Computed values

| formula | space group | system | functional | computed band gap [eV] | measured |
|---|---|---|---|---|---|
| Co2RuAl | Fm-3m | - | DFT-PBE | 0.0 | - |
| MoSSe | P-6m2 | - | HSE06@PBE | 0.9 | MoSSe (P3m1): optical gap = 1.78 eV (film, 1 layer, 0 K, photoluminescence of the neutral exciton) |
| HfSn4S8Se2 | P3m1 | - | HSE06@PBE | 1.4 | - |
| rhombohedral TaBiBa2O6 | - | -3% biaxial strain parallel to (0001), zero out-of-plane strain | GW (G₀W₀@PBE) | 3.4 | TaBiBa2O6 (R-3): band gap = 3.2 eV (film, 40 nm, optical absorption) |
| 3C-gallium phosphide | - | - | DFT-PBE | 1.6 | band gap = 2.26 eV (zinc blende, indirect) |
| AlCuNi | I4mm | ε_biax = -2% in the (100) plane | DFT-PBEsol | 0.0 | - |
| Al8In2P5Sb5 | Cm | ε_[010] = +4.5%, uniaxial | HSE06@PBE | 1.2 | - |
| HgZn2STe2 | P3m1 | - | r2SCAN0 | 1.4 | - |
| cubic lead titanate | Pm-3m | - | GW (G₀W₀@PBE) | 2.8 | - |
| SnCaO2 | Pmma | - | SCAN | 1.0 | - |
| Bi2MnSe2Te2 | R3m | ε_biax = -2% in the (0001) plane | rev-vdW-DF2 | 0.4 | - |
| Ga3AlO6 | R3 | +0.75% uniaxial strain along [0001] | HSE06@PBE | 5.0 | Al0.5Ga1.5O3 (alloy, monoclinic beta, C2/m): band gap = 5.15 eV (film, XPS energy loss onset) |